According to PET-OMat-S+D3(BJ) (machine-learned potential), CuAu-ordered GaAs0.5P0.5 (1/1 superlattice) has a volume of 22 Å³ per atom. At the GGA-PBEsol level, CdMgS4Zn2 [P3m1, no. 156] (2/2 superlattice) shows a volume of 21 Å³ per atom. At the GGA-PBE level, AsPTa [P2/c, no. 13] (2/2 superlattice) shows a volume of 17 Å³ per atom. At the GGA-PBEsol level, HgSTeZn [P3m1, no. 156] shows a volume of 27 Å³ per atom. According to SevenNet-0 (machine-learned potential), Be2CoFe2NiSi2 [P-4m2, no. 115] (1/1 superlattice) has a volume of 10 Å³ per atom. When CsPbBr3 (Pm-3m) is measured, the volume is 40.45 Å³/atom (diffraction). According to r²SCAN, cubic cesium lead bromide has a volume of 41 Å³ per atom. At the SevenNet-l3i5 (machine-learned potential) level, Ni4Co [I4/m] shows a volume of 11 Å³ per atom. Measurements on ZrO2 (P21/c) find a volume of 11.70 Å³/atom (diffraction). According to GGA-PBEsol, anatase-type zirconium dioxide has a volume of 14 Å³ per atom. According to r²SCAN+rVV10, S4TaW [P-6m2, no. 187] has a volume of 19 Å³ per atom. At the PET-OMat-S (machine-learned potential) level, AsBInN [R3m, no. 160] shows a volume of 15 Å³ per atom. At the PET-MAD-S 1.6 (machine-learned potential) level, BCHfTi [Pmc21, no. 26] (1/1 superlattice) shows a volume of 11 Å³ per atom. Experimentally, YTaO4 (P2/c) has a volume of 12.21 Å³/atom (diffraction). According to MACE-MPA-0 (machine-learned potential), M'-yttrium tantalate has a volume of 13 Å³ per atom. According to SevenNet-l3i5 (machine-learned potential), IPZn2 [R3m, no. 160] has a volume of 26 Å³ per atom. According to GFN1-xTB (tight binding), AlGaIn2P4 [Pmm2, no. 25] has a volume of 24 Å³ per atom. According to GFN1-xTB (tight binding), ordered WS0.5Se1.5 [P3m1, no. 156] has a volume of 18 Å³ per atom. Measurements on SnSb (Fm-3m) find a volume of 28.79 Å³/atom (diffraction). At the revPBE level, SnSb (tin antimonide) [P6/mmm, no. 191] (1/1 superlattice) shows a volume of 29 Å³ per atom.